[DFT (PBEsol)] In (space group I4/mmm), at 2 GPa: elastic constant C13 = 51.77 GPa, elastic constant C33 = 59.74 GPa, elastic constant C44 = 9.74 GPa, Poisson's ratio (Hill average) = 0.428, longitudinal speed of sound in a polycrystal = 2.912 km/s, transverse speed of sound in a polycrystal = 1.035 km/s [experiment: In (A6 (tetragonal), I4/mmm) at ambient pressure: Poisson's ratio 0.455, transverse speed of sound 710 m/s; In (I4/mmm) at ambient pressure: C44 6.55 GPa (single crystal, 293 K), longitudinal speed of sound 2.56 km/s (polycrystal, 293 K); In (body-centered tetragonal, I4/mmm) at ambient pressure: C13 41.5 GPa (single crystal, 298 K, adiabatic), C33 45.2 GPa (single crystal, 298 K, adiabatic)]
[DFT (PBEsol)] MgGeN2 (space group I-42d): elastic constant C13 = 137.0 GPa, elastic constant C33 = 176.9 GPa, elastic constant C44 = 136.1 GPa, Poisson's ratio (Hill average) = 0.284, longitudinal speed of sound in a polycrystal = 7.720 km/s, transverse speed of sound in a polycrystal = 4.242 km/s
[optB88-vdW] YGaN2 (space group #115): elastic constant C13 = 110.1 GPa, elastic constant C33 = 158.8 GPa, elastic constant C44 = 29.48 GPa, Poisson's ratio (Hill average) = 0.381, longitudinal speed of sound in a polycrystal = 5.763 km/s, transverse speed of sound in a polycrystal = 2.530 km/s
[DFT (PBEsol)] L10 PdZn (space group #123): elastic constant C13 = 153.0 GPa, elastic constant C33 = 190.4 GPa, elastic constant C44 = 92.25 GPa, Poisson's ratio (Hill average) = 0.344, longitudinal speed of sound in a polycrystal = 4.864 km/s, transverse speed of sound in a polycrystal = 2.369 km/s
[DFT (PBEsol)] delta-TiCu (space group P4/mmm): elastic constant C13 = 126.6 GPa, elastic constant C33 = 209.5 GPa, elastic constant C44 = 90.48 GPa, Drude plasma energy (mean over directions) = 6.522 eV, Drude plasma energy (in the basal plane) = 6.905 eV, Drude plasma energy (along c) = 5.678 eV
[PBE+D3(BJ)] 2H-SnS2 (space group P-3m1), +2% biaxial strain in the (0001) plane: elastic constant C13 = 14.04 GPa, elastic constant C33 = 27.26 GPa, elastic constant C44 = 12.65 GPa, energy relative to the unstrained cell = 7.436 meV/atom, mean in-plane stress, positive in tension = 2.710 GPa, Poisson's ratio (Hill average) = 0.222 [experiment: unstrained SnS2 (2H (also labelled 1T), trigonal berndtite, P-3m1): C33 39 GPa (single crystal, 295 K, rho*v_L^2 from time-domain Brillouin scattering velocity)]
[DFT (PBEsol)] HfZrCN (space group #123): elastic constant C13 = 108.0 GPa, elastic constant C33 = 571.1 GPa, elastic constant C44 = 172.7 GPa, Drude plasma energy (mean over directions) = 6.252 eV, Drude plasma energy (in the basal plane) = 6.109 eV, Drude plasma energy (along c) = 6.528 eV
[DFT (PBEsol)] NbP (space group P-6m2): elastic constant C13 = 157.3 GPa, elastic constant C33 = 413.6 GPa, elastic constant C44 = 199.2 GPa, Poisson's ratio (Hill average) = 0.248, longitudinal speed of sound in a polycrystal = 7.384 km/s, transverse speed of sound in a polycrystal = 4.272 km/s
[DFT (PBEsol)] hcp Sc (space group #194), P = 6 GPa: elastic constant C13 = 44.89 GPa, elastic constant C33 = 131.4 GPa, elastic constant C44 = 37.40 GPa, Poisson's ratio (Hill average) = 0.278, longitudinal speed of sound in a polycrystal = 6.125 km/s, transverse speed of sound in a polycrystal = 3.397 km/s [experiment: Sc (P63/mmc) at ambient pressure: C13 29.4 GPa (single crystal), C44 27.7 GPa (single crystal), Poisson's ratio 0.268 (single crystal, Hill average of measured single-crystal constants), longitudinal speed of sound 5.57 km/s (polycrystal, transducer transit time), transverse speed of sound 3.07 km/s (polycrystal, transducer transit time); Sc (α, close-packed hexagonal, P63/mmc) at ambient pressure: C33 105.1 GPa (single crystal, 300 K)]
[DFT (PBEsol)] TaMoC2 (space group #164): elastic constant C13 = 252.1 GPa, elastic constant C33 = 680.4 GPa, elastic constant C44 = 235.1 GPa, Drude plasma energy (mean over directions) = 4.958 eV, Drude plasma energy (in the basal plane) = 5.048 eV, Drude plasma energy (along c) = 4.771 eV
[DFT (PBEsol)] GaBPSb (space group #156): elastic constant C13 = 26.72 GPa, elastic constant C33 = 236.6 GPa, elastic constant C44 = 47.68 GPa, Poisson's ratio (Hill average) = 0.212, Vickers hardness (empirical estimate) = 9.888 GPa, longitudinal speed of sound in a polycrystal = 5.919 km/s
[DFT (PBEsol)] hcp Li (space group P63/mmc): elastic constant C13 = 4.56 GPa, elastic constant C33 = 31.38 GPa, elastic constant C44 = 4.13 GPa, Poisson's ratio (Hill average) = 0.345, longitudinal speed of sound in a polycrystal = 5.901 km/s, transverse speed of sound in a polycrystal = 2.872 km/s [experiment: Li (Im-3m): longitudinal speed of sound 5.27 km/s (polycrystal, 295 K, ultrasonic pulse-echo); Li (bcc, Im-3m): Poisson's ratio 0.36; Li (cubic, Im-3m): transverse speed of sound 2.706 km/s (0 K)]
[DFT (PBEsol)] HfZrN2 (space group #123): elastic constant C13 = 113.6 GPa, elastic constant C33 = 613.2 GPa, elastic constant C44 = 121.7 GPa, Drude plasma energy (mean over directions) = 9.088 eV, Drude plasma energy (in the basal plane) = 9.075 eV, Drude plasma energy (along c) = 9.113 eV
[DFT (PBEsol)] defect chalcopyrite CdGa2Se4: elastic constant C13 = 30.70 GPa, elastic constant C33 = 53.79 GPa, elastic constant C44 = 30.20 GPa, Poisson's ratio (Hill average) = 0.265, longitudinal speed of sound in a polycrystal = 3.450 km/s, transverse speed of sound in a polycrystal = 1.952 km/s
[DFT (PBEsol)] TiVC2 (space group #123): elastic constant C13 = 124.2 GPa, elastic constant C33 = 652.2 GPa, elastic constant C44 = 191.5 GPa, Poisson's ratio (Hill average) = 0.210, longitudinal speed of sound in a polycrystal = 10.26 km/s, transverse speed of sound in a polycrystal = 6.218 km/s
[DFT (PBEsol)] HfTaC (space group R3m): elastic constant C13 = 121.1 GPa, elastic constant C33 = 336.4 GPa, elastic constant C44 = 23.91 GPa, Drude plasma energy (mean over directions) = 4.776 eV, Drude plasma energy (in the basal plane) = 4.408 eV, Drude plasma energy (along c) = 5.437 eV
[DFT (PBEsol)] WNbCSi (space group #156): elastic constant C13 = 186.7 GPa, elastic constant C33 = 455.1 GPa, elastic constant C44 = 177.0 GPa, Drude plasma energy (mean over directions) = 3.893 eV, Drude plasma energy (in the basal plane) = 3.769 eV, Drude plasma energy (along c) = 4.131 eV
[DFT (PBEsol)] Li3As (space group #194): elastic constant C13 = 2.78 GPa, elastic constant C33 = 94.76 GPa, elastic constant C44 = 22.16 GPa, Poisson's ratio (Hill average) = 0.165, longitudinal speed of sound in a polycrystal = 5.575 km/s, transverse speed of sound in a polycrystal = 3.532 km/s
[DFT-LDA] NiIr3 (space group #123): elastic constant C13 = 267.1 GPa, elastic constant C33 = 480.0 GPa, elastic constant C44 = 246.6 GPa, Poisson's ratio (Hill average) = 0.267, longitudinal speed of sound in a polycrystal = 5.563 km/s, transverse speed of sound in a polycrystal = 3.136 km/s
[GFN1-xTB (tight binding)] B2NP (space group #156): elastic constant C13 = 80.11 GPa, elastic constant C33 = 621.4 GPa, elastic constant C44 = 149.1 GPa, Poisson's ratio (Hill average) = 0.184, Vickers hardness (empirical estimate) = 26.32 GPa, longitudinal speed of sound in a polycrystal = 12.08 km/s
[DFT (PBEsol)] Ru3Ag (space group #123): elastic constant C13 = 189.8 GPa, elastic constant C33 = 320.8 GPa, elastic constant C44 = 137.4 GPa, Drude plasma energy (mean over directions) = 6.897 eV, Drude plasma energy (in the basal plane) = 7.685 eV, Drude plasma energy (along c) = 4.960 eV
[DFT (PBEsol)] TiNbC2 (space group #164): elastic constant C13 = 129.6 GPa, elastic constant C33 = 659.6 GPa, elastic constant C44 = 130.6 GPa, Drude plasma energy (mean over directions) = 4.630 eV, Drude plasma energy (in the basal plane) = 4.883 eV, Drude plasma energy (along c) = 4.079 eV
[DFT (PBEsol)] Mg2PI (space group R-3m): elastic constant C13 = 20.96 GPa, elastic constant C33 = 79.90 GPa, elastic constant C44 = 16.10 GPa, Poisson's ratio (Hill average) = 0.266, longitudinal speed of sound in a polycrystal = 4.747 km/s, transverse speed of sound in a polycrystal = 2.680 km/s
[LAK] KScTe2 (space group #166): elastic constant C13 = 18.64 GPa, elastic constant C33 = 55.23 GPa, elastic constant C44 = 23.08 GPa, Poisson's ratio (Hill average) = 0.230, longitudinal speed of sound in a polycrystal = 3.852 km/s, transverse speed of sound in a polycrystal = 2.281 km/s